Computed values

Formula & Symmetry & System & Method & Remark & Result & expt. \\
\hline
Ba2Sb2O5 & P2_1/c & - & HSE06@PBE & - & theoretical band gap 2.64 eV & - \\
NiCdSn8 & C222 & - & PBEsol & - & atomic volume 24.4 Å³ per atom & - \\
Ba2ZrTiO6 & P4/mmm & +1.5% biaxial strain in the (001) plane & PBE & doubtful & hole eff. mass (directional harmonic avg.) 1.361 m_0 & - \\
InAl2NP2 & P3m1 & - & PBE & - & atomic volume 19.0 Å³ per atom & - \\
NiO (nickel oxide) & R-3m & +1.8% shear strain between [11-20] and [1-100] & PBE & - & maximum zone-centre phonon frequency ω_max of the modelled cell 428.8 cm⁻¹; largest local spin magnetic moment μ_spin 1.349 μ_B; strain energy 0.694 meV/atom; shear stress τ 1.367 GPa & unstrained NiO (rhombohedral, R-3m): ordered moment 2 μB (for Ni, neutron diffraction) \\
RhAl3 & Pm-3m & +1% uniaxial strain along [111] & PBE & - & theoretical band gap 0.00 eV & - \\
BaSrHf2O6 & Fm-3m & - & PBE & - & electron effective mass m* 0.47 m_0 & - \\
Sn3SiO8 & P2/m & at 10 GPa & PBEsol & - & electron effective mass m* 0.25 m_0 & - \\
CoNiSi2 & Pmn21 & +3.38% shear strain between [001] and [010] & r2SCAN+rVV10 & - & density of states within about 0.2 eV of the Fermi energy 0.301 states/eV per atom & - \\
Ba2H3NO6 & P-62m & +1% uniaxial strain along [0001] & PBE+D4 & - & strain energy 0.346 meV/atom; uniaxial stress σ (positive in tension) 0.801 GPa & - \\
Sn2CSi5 & Cmm2 & -2% uniaxial strain along [100] & WC & - & theoretical band gap 0.00 eV & - \\
Mg10TlIn & C2 & - & r2SCAN & - & lattice constant a 10.83 Å; unit-cell parameter b 5.506 Å; c-axis length 9.508 Å; mass per unit volume 3.462 g/cm³; average nearest-neighbor distance ⟨d_NN⟩ 3.132 Å; conventional unit-cell parameter β 107.9 degrees & - \\
Ti3AlC2 & P63/mmc & +1% biaxial strain in the (0001) plane & PET-MAD-S 1.6 (machine-learned potential) & - & atomic volume 12.9 Å³ per atom & - \\
NaLiO8Cl2 & Amm2 & -2.4% biaxial strain in the (100) plane & PBE & - & strain energy 3.405 meV/atom; mean biaxial stress (tension positive) -1.301 GPa & - \\
Sc3SnC & Pm-3m & - & r2SCAN & - & density of states within about 0.2 eV of the Fermi energy 0.480 states/eV per atom & - \\
Rb6ClBr5 & C2/m & -1% biaxial strain in the (100) plane & HSE06@PBE & - & theoretical band gap 5.29 eV & - \\
marcasite-type ruthenium diarsenide & - & - & PBEsol & - & hole eff. mass (directional harmonic avg.) 0.282 m_0 & - \\
MnZn4Se5 & R3m & - & LAK & doubtful: it includes the strain energy of another functional's geometry & enthalpy of formation -0.90 eV atom⁻¹ & - \\
BPS4 (boron thiophosphate) & I222 & +3.6% biaxial strain in the (001) plane & rev-vdW-DF2 & without LO-TO splitting & highest Γ-point phonon frequency 683 cm⁻¹ & - \\
1T-SnSe2 & P-3m1 & - & PBE+D3(BJ) & - & elastic constant C33 31.31 GPa; elastic constant C44 10.91 GPa; polycrystalline Poisson's ratio ν (Hill average) 0.261 & - \\
MgSnZn2O4 & P-42m & +0.8% uniaxial strain along [001] & HSE06@PBE & doubtful: the step to a band edge, which was taken from another method's bands, may not hold here & theoretical band gap 1.48 eV & - \\
alpha-MnTe & P63/mmc & spins ferromagnetic & PBEsol & - & enthalpy of formation 0.02 eV atom⁻¹ & MnTe (P63/mmc): formation enthalpy -108.7 kJ/mol, or -0.5633 eV/atom (298 K) \\
SiGe & R3m & +1% biaxial strain in the (0001) plane & PET-MAD-S 1.6 (machine-learned potential) & without LO-TO splitting & highest Γ-point phonon frequency 452 cm⁻¹ & Si0.5Ge0.5 (diamond-type random alloy, Fd-3m): highest zone-centre phonon 490 cm⁻¹ (film, 300 K, Raman scattering) \\
Pt2Ni2SiGe3 & Pm & - & PBEsol & - & lattice constant a 5.439 Å; unit-cell parameter b 3.557 Å; c-axis length 5.940 Å; mass per unit volume 10.89 g/cm³; average nearest-neighbor distance ⟨d_NN⟩ 2.364 Å; conventional unit-cell parameter β 90.19 degrees & - \\